Simulation summary

CaMg2FeNi8 [R-3m, #166] (double counting: fixed, kelvin: 600) was studied in PBEsol+DMFT at 600 K with a fixed double counting, paramagnetic, where its paramagnet's gap by DMFT equals 0.0 eV, its paramagnet's largest lasting local moment along one axis by DMFT equals 2.2 μB and its largest instantaneous local moment along one axis by DMFT equals 2.48 μB. CrFeAs2 [P2_1/m, #11] (double counting: fixed, kelvin: 600) was studied in PBEsol+DMFT at 600 K with a fixed double counting, paramagnetic, where its paramagnet's gap by DMFT equals 0.0 eV, its lasting local moment by DMFT equals 2.7 μB and its instantaneous local moment by DMFT equals 3.18 μB. In experiments on MnF2 (rutile, P42/mnm), the band gap is 9.0 eV. Within PBEsol+DMFT at 600 K, paramagnetic, rutile MnF2 [P4_2/mnm, #136] (double counting: following, kelvin: 600) is found to have a paramagnet's gap by DMFT of 5.9 eV, a paramagnet's largest lasting local moment along one axis by DMFT of 4.9 μB and a largest instantaneous local moment along one axis by DMFT of 4.93 μB. Measurements on Mn2AlB2 (Cmmm) find a band gap of 0 eV (metallic, no gap). Within PBEsol+DMFT at 600 K with a fixed double counting, paramagnetic, MAB phase Mn2AlB2 [Cmmm, #65] (double counting: fixed, kelvin: 600) is found to have a paramagnet's gap by DMFT of 0.0 eV, a mass enhancement by DMFT of 2.1, an electronic heat capacity coefficient γ by DMFT, per formula unit of 34.2 mJ/(mol K²), a paramagnet's largest lasting local moment along one axis by DMFT of 0.8 μB and a largest instantaneous local moment along one axis by DMFT of 2.04 μB.